DFT results

[PBE+D3(BJ)] zinc-blende BrCu, [111] axis strained uniaxially by +2% (remark: without LO-TO splitting): highest Γ-point phonon frequency = 156 cm⁻¹ [lab value: unstrained BrCu (F-43m): highest zone-centre phonon = 135 cm⁻¹ (77 K, inelastic neutron scattering)]
[LDA] rhombohedral NSiTi2 [R-3m] (remark: doubtful: it includes the strain energy of another functional's geometry): formation energy from the elements = -1.36 eV atom⁻¹
[PBE] WTi2VO8 [C222], +3.6% uniaxial strain along [010]: net magnetization = 0.22 μB per atom
[LDA] trigonal S7SeVW3 [P3m1]: density of states N(E) averaged over approximately E_F ± 0.4 eV = 0.223 states/eV per atom, largest atomic spin magnetic moment = 0.000 Bohr magnetons, spin polarisation in the vicinity of the Fermi level = -7.98 %
[PBE0@PBE] trigonal Se5Te3W4 [P3m1], biaxially strained by -1.2% in the (0001) plane: calculated minimum direct band gap = 2.328 eV
[PET-MAD-S 1.6+D3(BJ) (machine-learned potential)] rhombohedral BeCdSSe [R3m]: compression modulus = 66 GPa
[PBEsol] tetragonal Co2FePd [P4mm]: density of states N(E) averaged over approximately E_F ± 0.2 eV = 0.874 states/eV per atom, ⟨v_F⟩ = 3.269 10⁵ m/s, spin polarisation in the vicinity of the Fermi level = -63.53 %, largest atomic spin magnetic moment = 2.819 Bohr magnetons
[PBEsol] tetragonal BaHf2O6Sr [P4/mmm], biaxially strained by -2% in the (100) plane: c lattice constant = 8.084 Å, density = 8.270 g/cc, mean nearest-neighbour (NN) spacing = 2.196 Å, shortest bond length from Ba to its first coordination sphere = 2.902 Å, longest Ba bond length in the first coordination shell = 2.936 Å, out-of-plane strain normal to (100) = 0.974 %
[GFN1-xTB (tight binding)] trigonal NbS6Se2W3 [P3m1] (remark: without LO-TO splitting): highest Γ-point phonon frequency = 441 cm⁻¹
[PBEsol] LaAgTa2O7 [I-4m2], -2% uniaxial strain along [110]: E_strain = 2.955 meV atom⁻¹, axial stress under uniaxial loading (tensile positive) = -3.243 GPa
[MACE-MPA-0 (machine-learned potential)] orthorhombic As2BaCa2 [Cmc21]: formation energy from the elements = -1.14 eV atom⁻¹
[r2SCAN+SOC] trigonal NbP2Ta [P3m1] (remark: doubtful): density of states N(E) averaged over approximately E_F ± 0.2 eV = 0.411 states/eV per atom
[PET-OMat-S (machine-learned potential)] rock-salt AgI: polycrystalline longitudinal sound velocity = 2.725 km s⁻¹, transverse wave speed c_T in a polycrystalline solid = 1.291 km s⁻¹, elastic Debye temperature θ_D = 140.7 K [lab value: AgI (phase not stated): longitudinal speed of sound = 2.29 km/s (298 K), transverse speed of sound = 0.88 km/s (298 K); AgI (zincblende, F-43m): Debye temperature = 134 K]
[PBE] MoS4Zr, 2D sheet: cell length a = 3.350 Å, b-axis lattice constant = 5.930 Å, mean nearest-neighbour (NN) spacing = 2.461 Å, vertical height h between the lowest and highest atoms = 3.188 Å, shortest bond length from S to its first coordination sphere = 2.435 Å, longest S bond length in the first coordination shell = 2.623 Å
[LDA] body-centered cubic Nb: density of states N(E) averaged over approximately E_F ± 0.2 eV = 1.458 states/eV per atom, ⟨v_F⟩ = 5.792 10⁵ m/s
[PBE+U] orthorhombic DyGd2Pt [Pnma]: cell length a = 7.150 Å, b-axis lattice constant = 9.795 Å, c lattice constant = 6.508 Å
[SevenNet-l3i5 (machine-learned potential)] AuCu2Sn [F-43m]: elastic stiffness coefficient c11 = 83.38 GPa, elastic stiffness coefficient c12 = 113.4 GPa, elastic stiffness coefficient c44 = -3.74 GPa
[PBE] Cd2Sn2AsP3 [Cm]: relative energy vs. C2 ordering = 25.11 meV atom⁻¹
[PBE] tetragonal Ga3S4Sb [I4/mmm], biaxially strained by -1.5% in the (001) plane (remark: doubtful): density of states N(E) averaged over approximately E_F ± 0.2 eV = 0.456 states/eV per atom
[PBE] tetragonal BiO6ScTi2 [P4/mmm] (remark: doubtful: it includes the strain energy of another functional's geometry): formation energy from the elements = -2.39 eV atom⁻¹
[GFN1-xTB (tight binding)] trigonal BGa2InP4 [P3m1], P3m1 configuration, 40% heteroatomic pairs: average volume per atom = 20.7 Å³/atom
[HSE06@PBE] hexagonal Ga2SSe [P63mc], [1-100] axis strained uniaxially by +2%: calculated minimum direct band gap = 1.785 eV
[rVV10] hexagonal S2Te2WZr [P-6m2], biaxially strained by +1.5% in the (0001) plane: calculated E_g = 0.00 eV
[PBE] cubic IrMn3N [Pm-3m], biaxially strained by -0.5% in the (001) plane (remark: doubtful): density of states N(E) averaged over approximately E_F ± 0.2 eV = 1.308 states/eV per atom, E_strain = 0.648 meV atom⁻¹, mean in-plane normal stress in the tension-positive convention = -2.754 GPa